Computed values

r²SCAN run on Ti₄ZrN₅ (001) in Immm, 15.3 Å film finished: mean density of states in a window of roughly ±0.2 eV centred on EF = 0.442 states/eV per atom
GGA-PBEsol run on NiPdPtCo (110) in P4mm, 3.8 Å film finished: mean density of states in a window of roughly ±0.2 eV centred on EF = 1.564 states/eV per atom, spin polarisation of the electronic states near the Fermi level = -73.56 %, highest spin magnetic moment among all atomic sites = 2.027 Bohr magnetons
LDA run on NbWS4 in Pm finished: mean density of states in a window of roughly ±0.2 eV centred on EF = 0.443 states/eV per atom
revPBE run on Mo in Im-3m, (111) surface, 5.5 Å film finished: mean density of states in a window of roughly ±0.2 eV centred on EF = 1.274 states/eV per atom
LDA run on TiS in P-6m2, (11-20) surface, 6.4 Å film finished: mean density of states in a window of roughly ±0.2 eV centred on EF = 0.980 states/eV per atom
GGA-PBEsol run on bcc indium metal (001), 5.7 Å film finished: mean density of states in a window of roughly ±0.2 eV centred on EF = 0.607 states/eV per atom
r²SCAN run on B1 zirconium(IV) carbide finished: mean density of states in a window of roughly ±0.2 eV centred on EF = 0.133 states/eV per atom
LDA (VWN) run on B2 ScRu in Pm-3m, (110) surface, 13.4 Å film finished: mean density of states in a window of roughly ±0.2 eV centred on EF = 0.832 states/eV per atom
GGA-PBE run on Ta3CN2 in Amm2, (010) surface, 9.2 Å film finished: mean density of states in a window of roughly ±0.2 eV centred on EF = 0.481 states/eV per atom
GGA-PBEsol run on SnPb₃, (0001) slab, about 11 Å thick, with Cu for the outermost Pb finished: mean density of states in a window of roughly ±0.2 eV centred on EF = 0.524 states/eV per atom
GGA-PBEsol run on aluminium antimonide (110) in Cmcm, 12.5 Å film finished: mean density of states in a window of roughly ±0.2 eV centred on EF = 0.442 states/eV per atom
r²SCAN run on copper monoxide in P4₂/mmc finished: mean density of states in a window of roughly ±0.2 eV centred on EF = 0.540 states/eV per atom, mean Fermi speed = 3.051 10⁵ m/s
r²SCAN run on TaScGe₄ (110) in F222, 4.4 Å film finished: mean density of states in a window of roughly ±0.2 eV centred on EF = 0.536 states/eV per atom
LDA run on D022 tantalum trialuminide (100), 7.7 Å film finished: mean density of states in a window of roughly ±0.2 eV centred on EF = 0.528 states/eV per atom
SCAN run on 1T-tantalum disulphide in P3̄m1, 2D sheet, 4 layers finished: mean density of states in a window of roughly ±0.2 eV centred on EF = 0.513 states/eV per atom
GGA-PBEsol run on face-centered cubic palladium (001), 9.7 Å film finished: mean density of states in a window of roughly ±0.2 eV centred on EF = 2.043 states/eV per atom
r²SCAN run on TaAsO (010) in P2₁/c, 8.4 Å film finished: mean density of states in a window of roughly ±0.2 eV centred on EF = 0.248 states/eV per atom
LDA run on Na2CdSi in F-43m (remark: doubtful) finished: mean density of states in a window of roughly ±0.2 eV centred on EF = 0.082 states/eV per atom
GGA-PBEsol run on TaVC in P3m1, (11-20) surface, 7.5 Å film finished: mean density of states in a window of roughly ±0.2 eV centred on EF = 0.771 states/eV per atom
GGA-PBE run on B19 AuTi finished: mean density of states in a window of roughly ±0.2 eV centred on EF = 0.938 states/eV per atom, mean Fermi speed = 3.203 10⁵ m/s, spin polarisation of the electronic states near the Fermi level = 8.77 %, highest spin magnetic moment among all atomic sites = 0.534 Bohr magnetons [measured: ordered moment = 0.15 μB (orthorhombic Pmma, for Ti, neutron diffraction)]
GGA-PBEsol run on Ru₂CeSi₂ in I4/mmm (remark: doubtful) finished: mean density of states in a window of roughly ±0.2 eV centred on EF = 1.162 states/eV per atom, spin polarisation of the electronic states near the Fermi level = 21.57 %
GGA-PBE run on CuAu, (110) slab, about 10 Å thick (remark: doubtful) finished: mean density of states in a window of roughly ±0.2 eV centred on EF = 0.366 states/eV per atom
GGA-PBEsol run on TiZrSi₂ (100) in Pmn2₁, 3.7 Å film finished: mean density of states in a window of roughly ±0.2 eV centred on EF = 0.733 states/eV per atom
GGA-PBE run on NiAs-type chromium monoantimonide (101̄0), 3.5 Å film finished: mean density of states in a window of roughly ±0.2 eV centred on EF = 1.032 states/eV per atom, spin polarisation of the electronic states near the Fermi level = 20.63 %, highest spin magnetic moment among all atomic sites = 3.158 Bohr magnetons
rev-vdW-DF2 run on WTaN₂ (112̄0) in P6̄m2, 8.7 Å film finished: mean density of states in a window of roughly ±0.2 eV centred on EF = 0.339 states/eV per atom
LDA run on bcc elemental tantalum (111), 5.7 Å film finished: mean density of states in a window of roughly ±0.2 eV centred on EF = 1.088 states/eV per atom
GGA-PBE run on Ta₃Ge₄Si₂ in C222 finished: mean density of states in a window of roughly ±0.2 eV centred on EF = 0.372 states/eV per atom
GGA-PBE run on In₄Au (110) in Ccce, 11.4 Å film finished: mean density of states in a window of roughly ±0.2 eV centred on EF = 0.397 states/eV per atom
RPBE run on Al₄Ni₃ in C2/m finished: mean density of states in a window of roughly ±0.2 eV centred on EF = 0.510 states/eV per atom
LDA run on TaVC₂ (101̄0) in R3̄m, 5.3 Å film finished: mean density of states in a window of roughly ±0.2 eV centred on EF = 0.514 states/eV per atom
LDA run on ZrHfAs₂Br₂ in P2/m finished: mean density of states in a window of roughly ±0.2 eV centred on EF = 0.305 states/eV per atom
r²SCAN run on Hf2CN in P-3m1, (10-10) surface, 10.9 Å film finished: mean density of states in a window of roughly ±0.2 eV centred on EF = 0.449 states/eV per atom